Calculated properties

[r2SCAN+rVV10] Na5AsS4Cl2 (Amm2): electron density-of-states effective mass = 1.8 m_e, conduction-band effective DOS at 300 K = 6.2e+19 cm^-3, energy distance from the lowest conduction band to the next = 2.00 eV, hole eff. mass = 1.9 m_e, effective hole mass for density of states calculations = 2.7 m_e, Nv at 300 K = 1.1e+20 cm^-3
[r2SCAN] hafnium chromium boride HfCrB2 (Amm2): total DOS at the Fermi energy calculated with SOC = 0.07 per eV per atom, cohesive energy with SOC = 6.05 eV per atom
[r2SCAN] ZrRh5Al4 intermetallic (P4/mmm) (remark: metallic, and in good metals electrons carry most of the heat): Pugh's ratio B/G = 1.98, longitudinal sound velocity = 6.39 km s⁻¹, shear wave velocity = 3.51 km s⁻¹, average speed of sound = 3.91 km s⁻¹, θ_Debye = 483 K, lower limit of lattice thermal conductivity = 1.3 W/m·K
[r2SCAN+rVV10] strontium bismuth telluride Sr8Bi5Te (I-4): ΔEf = -1.25 eV per atom
[r2SCAN+rVV10] C15H12CdN4O4 (P-1): minimum carbon–hydrogen bond distance d_min = 1.08 Å, minimum carbon–oxygen bond distance d_min = 1.26 Å, minimum carbon–nitrogen bond distance d_min = 1.32 Å, nearest-neighbour C–C distance = 1.36 Å, minimum cadmium–oxygen bond distance d_min = 2.25 Å
[r2SCAN] magnesium zirconium germanide MgZr2Ge2 (P4/mbm): mean atomic volume = 19.1 Å³/atom
[r2SCAN] Mg2ZrSn intermetallic (P4/mmm): reflectance at 450 nm = 46 %, reflectance at 550 nm = 48 %, reflectance at 633 nm = 51 %, reflectance at 650 nm = 51 %
[r2SCAN] Hf2PdGa2 intermetallic (P4/mbm): n(Ga 4p) per atom summed over filled states = 2.4, Ga 4p-band center vs. EF (occupied states) = -3.08 eV
[r2SCAN] LaMgAu4Al2 intermetallic (R-3m): hyperbolic bandwidth = 0.00 eV, average interband ε₂ between 800 and 2500 nm = 45
[r2SCAN] CaFe4B4 (P42/n): log-log slope of magnetic moment versus volume = 2.08, hydrostatic bulk modulus = 155 GPa
[r2SCAN+U] LaCuZnFeO6 (Pc): electron density-of-states effective mass = 1.6 m_e, conduction-band effective DOS at 300 K = 5.1e+19 cm^-3, energy separation to the next conduction band of the same spin = 0.03 eV, hole eff. mass = 5.5 m_e, effective hole mass for density of states calculations = 10 m_e, Nv at 300 K = 8.2e+20 cm^-3
[r2SCAN+U] thallium cerium cobalt fluoride TlCeCoF6 (P-31c): magnetization = 0.27 T
[r2SCAN] hafnium iron aluminum germanide Hf3FeAl3Ge2 (P-62m): mean Bader effective charge QB of Hf = 1.38 e, mean Bader effective charge QB of Fe = -3.60 e, mean Bader effective charge QB of Al = 1.40 e, mean Bader effective charge QB of Ge = -2.37 e
[r2SCAN] discandium carbide (Sc2C) (Fd-3m): ε1 at 633 nm = 2.4, imaginary part of the dielectric function at 633 nm = 19
[r2SCAN+rVV10] Cs2CdSnBr6 (Fm-3m): minimum cadmium–bromine bond distance d_min = 2.75 Å, minimum tin–bromine bond distance d_min = 2.89 Å, minimum cesium–bromine bond distance d_min = 3.99 Å
[r2SCAN] hafnium gallium nitride Hf2GaN (P6_3/mmc): plasma frequency ωp = 4.38 eV, rms electron group velocity at EF = 6.17 ×10⁵ m/s, product of electrical resistivity ρ and carrier mean free path λ = 16.4 ×10⁻¹⁶ Ω m², lowest Drude plasma frequency = 3.77 eV, largest principal value of ωp = 4.65 eV, figure of merit ρλ along the optimal transport axis = 15.3 ×10⁻¹⁶ Ω m²
[r2SCAN+U] barium molybdenum fluoride BaMoF7 (P2_1/m): Nv at 300 K = 1.1e+21 cm^-3, splitting between the top valence band and the next same-spin band = 0.00 eV, splitting between the highest spin-up and highest spin-down valence states = 2.28 eV
[r2SCAN] Ca2PdAl3 (P63/mmc): bulk modulus K = 73 GPa
[r2SCAN] Y3Zn8In intermetallic (R3m): reflectance at 450 nm = 62 %, reflectance at 550 nm = 70 %, reflectance at 633 nm = 71 %, reflectance at 650 nm = 71 %
[r2SCAN+U] Ti2O3 (Cc): ΔEf = -3.08 eV per atom [lab value: Ti2O3 (R-3c): formation enthalpy -1521 kJ/mol (298 K, Kubaschewski thermochemical tables)]
[r2SCAN] strontium nickel nitride SrNiN (Pnma): n(Ni 3d) per atom summed over filled states = 8.7, Ni 3d-band center vs. EF (occupied states) = -2.15 eV, n(N 2p) per atom summed over filled states = 4.5, N 2p-band center vs. EF (occupied states) = -3.83 eV
[r2SCAN+U+rVV10] thallium copper molybdenum chloride TlCu2MoCl8 (P-1): mean Bader effective charge QB of Tl = 0.80 e, mean Bader effective charge QB of Cu = 0.86 e, mean Bader effective charge QB of Mo = 1.97 e, mean Bader effective charge QB of Cl = -0.56 e
[r2SCAN] SrAuZn2Si (I4mm): n(Au 5d) per atom summed over filled states = 9.8, Au 5d-band center vs. EF (occupied states) = -5.01 eV, n(Zn 3d) per atom summed over filled states = 10, Zn 3d-band center vs. EF (occupied states) = -7.51 eV, n(Si 3p) per atom summed over filled states = 4.0, Si 3p-band center vs. EF (occupied states) = -2.81 eV
[r2SCAN] Na3Gd(CO3)3 (Ama2): Gd magnetic moment = 6.90 μB